First-principles data

[r2SCAN+rVV10] I6 Sn1 Th1 in P-31c, No. 163: volume = 44.8 Å³ per atom
[DFT (r2SCAN)] Fe1 Na2 O1 S1 in P4/mmm, No. 123: volume = 15.2 Å³ per atom
[DFT (r2SCAN)] Al1 Bi1 Mg2 O6 in R3, No. 146: volume = 10.6 Å³ per atom
[r2SCAN+rVV10] Cl12 La2 Pb3 in P-3, No. 147, spin-unpolarized: volume = 26.1 Å³ per atom
[r2SCAN+rVV10] Al3 Ca1 Li1 N4 in I41/a, No. 88: volume = 11.0 Å³ per atom [experiment: volume = 11.13 Å³/atom (293 K, diffraction)]
[DFT (PBEsol)] ordered Zr2.5Ti0.5O in P2221, No. 17: volume = 16.7 Å³ per atom
[DFT (r2SCAN)] Hf2Ni2Sn in Immm: volume = 16.9 Å³ per atom
[r2SCAN+rVV10] enargite-type Cu3PS4: volume = 16.9 Å³ per atom [experiment: volume = 17.52 Å³/atom (diffraction)]
[DFT (r2SCAN)] Co5 Pt1 in R32, No. 155: volume = 11.6 Å³ per atom
[DFT (r2SCAN)] O4 Pt1 Rh2 in P2/m, No. 10: volume = 11.3 Å³ per atom
[DFT (PBE)] LaIr2GaSn in P4/nmm: volume = 20.7 Å³ per atom
[r2SCAN+rVV10] Ag1 Al2 Li1 Te4 in I-42m, No. 121: volume = 29.7 Å³ per atom